With DFT (PBEsol), we obtain for InMgBi (P4/nmm, tetragonal) a min. optical phonon freq. at Γ (imag. as negative) of 40.64 cm^-1.
In the lab, In0.5Ga0.5N (alloy, wurtzite, P63mc) shows a band gap of 1.75 eV (film, 295 K, optical absorption). With DFT (PBE), we obtain for ordered In₀.₅Ga₀.₅N (P4̄m2, tetragonal) (-2% biaxial strain in the (110) plane) a calculated band-gap energy of 0.2 eV.
Calculations on InAl₂N₃ (P3m1, trigonal) with GW (G0W0@PBE) yield a calculated minimum direct band gap of 2.262 eV.
Calculations on white tin (tin) with DFT (r2SCAN) yield a density of states within about 0.2 eV of the Fermi energy of 0.429 states/eV per atom, a mean Fermi velocity ⟨vF⟩ of 13.61 10⁵ m/s, a direction-averaged Drude plasma frequency of 9.164 eV, an unscreened plasma energy in the basal plane of 9.405 eV, an intraband plasma energy for polarisation parallel to the c axis of 8.661 eV and a direction-averaged ρλ of 8.570 10⁻¹⁶ Ω m².
With DFT (PBE), we obtain for KTaO₃ (potassium tantalate) (Pm3̄m, cubic) (-3.6% biaxial strain in the (001) plane) (remark: doubtful) a direction-averaged hole mass mh (harmonic mean) of 1.408 m0.
Calculations on α-quartz SiO2 (P3121) (+0.5% biaxial strain in the (0001) plane) with DFT (PBE) yield a strain energy per atom of 0.112 meV per atom and a half-trace of the in-plane stress tensor (compression negative) of 0.386 GPa.
Experimentally, NiAl (Pm-3m) has a = 2.88 Å (B2, kappa-iii precipitate in cast nickel-aluminium bronze) and a density of 5.9 g/cm³ (298 K). Calculations on B2 nickel monoaluminide (Pm3̄m, cubic) with DFT (PBEsol) yield a unit-cell edge length a of 2.862 Å, a ρ_calc of 6.067 g/cm3, an average distance from each atom to its closest neighbor of 2.479 Å and a mean nearest-neighbour (NN) distance of nickel for a coordination number of 8 of 2.479 Å.
Experimentally, unstrained ScS (Fm-3m) has a resistivity of 20 μΩ cm (300 K). Calculations on rock-salt ScS (Fm-3m) (+3% biaxial strain in the (111) plane) with DFT (PBEsol) (remark: doubtful) yield a resistivity ρ at 300 K of 35 μΩ-cm.